First-principles data

With QSGW with the vertex, we obtain for Cd4TeS3 (R3m) a QP energy gap at the vertex-corrected QSGW level of 1.18 eV and a minimum direct band gap from QSGW with vertex corrections of 1.18 eV.
Calculations on tetragonal GaInAg2Te4 (I-4, No. 82) with HSEsol yield a net magnetic moment μ of 0.00 Bohr magnetons per atom.
With r2SCAN, we obtain for rhombohedral Mo3N2(01-12) (R-3m, No. 166) a surface energy of 2.78 J m-2.
Calculations on tetragonal ordered Hf0.5Zr0.5O2 (P-4m2, No. 115) with r2SCAN yield a bulk modulus B0 of 195 GPa.
Calculations on pucherite (BVO) with DD-r2SCANH with spin-orbit coupling yield a computed band gap of 3.92 eV.
With Boltzmann equation in r2SCAN, we obtain for chalcopyrite silver gallium telluride an off-diagonal share of the lattice thermal conductivity at 300 K from r2SCAN Boltzmann transport of 5.01 %, a κph anisotropy ratio (max/min, 300 K, r2SCAN-BTE) of 1.02, a 300 K lattice thermal conductivity (LTC) in the lowest-κ direction from r2SCAN Boltzmann transport calculations of 1.69 W m-1 K-1, a r2SCAN average phonon linewidth-to-frequency ratio at 300 K of 3.1 % and a directionally averaged lattice thermal conductivity κL at 300 K from the r2SCAN phonon BTE of 1.70 W m-1 K-1. Experiment gives it a thermal conductivity of 1 W/(m K) (chalcopyrite, 300 K).
Calculations on tetragonal Bi3Np (I4/mmm, No. 139) with r2SCAN (remark: with spin-orbit coupling) yield an energy above the convex hull of competing phases of 68 meV/atom.
With r2SCAN, we obtain for hexagonal Ga3Ti5O(10-10) (P6_3/mcm, No. 193) a surface energy of 2.03 J m-2.
Calculations on macedonite (PTO) (element: O, hole: whole) with r2SCAN, with a whole hole yield a first-inflection energy of the oxygen K absorption edge with a full 1s core hole of 530.5 eV, a photon energy of the first O K-edge NEXAFS peak (FCH) of 531.0 eV, a full-core-hole (FCH) O 1s photoabsorption cross section at the lowest-energy peak of 0.872 Mb and a photon energy of the most intense O 1s NEXAFS resonance with a full core hole of 533.6 eV.
Calculations on tetragonal In3AgAs2S2 (P-4m2, No. 115) with HSE06 with spin-orbit coupling where it matters, at 300 K yield a HSE06 hole DOS mass of 0.51 m0.
Calculations on tetragonal Zr4ScN4 (I4/m, No. 87) with r2SCAN yield a current spin polarization (I_maj − I_min)/(I_maj + I_min) of 0.00 %, a smallest principal value of the plasma frequency tensor of 3.64 eV, a plasma frequency maximized over polarization directions of 4.82 eV, a ρλ product of 15.4 10⁻¹⁶ Ω m², a (ρλ)_min (best transport axis) of 12.5 10⁻¹⁶ Ω m² and a resistivity times electron mean free path along the axis where the product is largest of 17.4 10⁻¹⁶ Ω m².
With r2SCAN+rVV10, we obtain for rhombohedral Bi2Sr3Te2S4 (R-3m, No. 166) a calculated density of 5.45 g/cm3, an energy above the convex hull of competing phases of 12 meV/atom and an E_coh per atom of 4.07 eV atom⁻¹.
With G0W0 with spin-orbit coupling, we obtain for molybdenite (molybdenum disulphide) (P6_3/mmc, No. 194) a computed band gap of 1.40 eV.
With r2SCAN, we obtain for orthorhombic Sn5Pt3Nd2 (Cmc2_1, No. 36) (remark: 4f levels left out) a computed band gap of 0.00 eV.
With r2SCAN+rVV10, we obtain for β-tellurium trioxide a V/N of 11.3 Å³ per atom. Measurements on it find a volume of 11.35 Å³/atom (diffraction).
Calculations on orthorhombic Zn2Ag2La3Si4 (Immm, No. 71) with r2SCAN yield an electron-phonon resistivity at 300 K of 56.5 micro-ohm cm.